Simulation summary

Formula & Space group & Theory & Atomic volume [Å³ per atom] & lab value \\
\hline
Hf2SnPbSi4O16 & Imm2 & GGA-PBE & 10 & - \\
SrCdAs2O7 & P-1 & MACE-MPA-0 (machine-learned potential) & 14 & - \\
Zr4CN3 & Cmmm & GGA-PBE & 12 & - \\
Sb2Te3 & R-3m & PBE+D3(BJ) & 31 & volume 31.97 Å³/atom (302 K, diffraction) \\
LiAsSe2 & C2/m & GGA-PBEsol & 20 & LiAsSe2 (Cc): volume 21.74 Å³/atom (100 K, diffraction) \\
ReSTe & F-43m & GGA-PBE & 22 & volume 21.19 Å³/atom (diffraction) \\
AlIn7O12 & P1 & GGA-PBEsol & 12 & - \\
CaMgF4 & P4/mmm & GGA-PBE & 12 & - \\
MgSn2Ge3O6 & Pmm2 & rVV10 & 17 & - \\
Zn2SiGeN4 & Pc & GGA-PBEsol & 11 & - \\
GeAs3 & Im-3m & MACE-MPA-0 (machine-learned potential) & 20 & - \\
TaW2Ru9 & P-3m1 & PET-OMat-S (machine-learned potential) & 15 & - \\
3R-MoS2 & - & PET-MAD-S 1.6+D3(BJ) (machine-learned potential) & 18 & volume 17.61 Å³/atom (diffraction) \\
CoPdNi & P3m1 & MACE-MPA-0 (machine-learned potential) & 13 & - \\
α-Ge & - & GFN1-xTB (tight binding) & 24 & volume 22.63 Å³/atom (298 K, diffraction) \\
Mg4Sn2SiGeN8 & P1 & GGA-PBEsol & 13 & - \\
NaBiO3 & R-3c & AM05 & 14 & NaBiO3 (R-3): volume 14.31 Å³/atom (diffraction) \\
In6As2PSb3 & P31m & GGA-PBE & 32 & - \\
HfSnO4 & P21/c & PET-OMAD-S (machine-learned potential) & 12 & - \\
Sr3CaZn2N4 & Amm2 & GGA-PBEsol & 18 & - \\
ZnAlGaSe4 & I-4 & GGA-PBEsol & 24 & - \\
fcc Ru & - & GGA-PBE & 14 & Ru (P63/mmc): volume 13.57 Å³/atom (diffraction) \\
Ni2PdAu & Pmm2 & EAM (force field) & 14 & - \\
GaInO3 & R-3 & GGA-PBE & 12 & GaInO3 (P63/mmc): volume 11.42 Å³/atom (diffraction) \\